Calculated properties

formula  space group  system  functional  remark  result  measured
orthorhombic AlGa2As3  No. 20  silicon at the gallium position (site 1 of 2), 1/8 substitution  HSE  -  computed largest Eg near the Fermi energy 1.393 eV; computed E_gap (HOMO-LUMO) 0.000 eV  -
monoclinic Pt3Na3K3SbTe5  No. 8  middle impurity pair  GGA-PBEsol  doubtful: the moment doesn't fit the electron count, so bands are partly filled on this k-mesh  computed largest Eg near the Fermi energy 0.497 eV; computed E_gap (HOMO-LUMO) 0.000 eV  -
m-lanthanum niobate  -  cadmium at the lanthanum position, 1/4 substitution  HSE  -  computed largest Eg near the Fermi energy 4.738 eV; computed E_gap (HOMO-LUMO) 0.050 eV; cell spin magnetic moment 1 μB; largest single-site spin moment (m_max) 0.201 μB  undoped LaNbO4 (monoclinic fergusonite, C2/c): band gap = 4.35 eV (powder, UV-vis diffuse reflectance)
tetragonal B5N2P2As  No. 119  -  HSE  -  computed largest Eg near the Fermi energy 1.062 eV; computed E_gap (HOMO-LUMO) 1.062 eV  -
rhombohedral Y2MgSiO6  No. 148  neutral magnesium on the yttrium site, 40-site supercell  r²SCAN  -  computed largest Eg near the Fermi energy 6.063 eV; computed E_gap (HOMO-LUMO) 0.000 eV  -
Cd3Zn3STe5  P1  neutral Te vacancy (site 5 of 5), 24-atom cell  mTASK  -  computed largest Eg near the Fermi energy 2.007 eV; computed E_gap (HOMO-LUMO) 2.007 eV  -
cubic dicalcium stannide  No. 225  -  TASK  -  computed largest Eg near the Fermi energy 1.353 eV; computed E_gap (HOMO-LUMO) 1.353 eV  Ca2Sn (PbCl2 type, Pnma): band gap = 0.9 eV
cubic HgMg3Te4  No. 215  iodine at the tellurium position, 1/16 substitution  HSE  -  computed largest Eg near the Fermi energy 1.825 eV; computed E_gap (HOMO-LUMO) 0.000 eV  -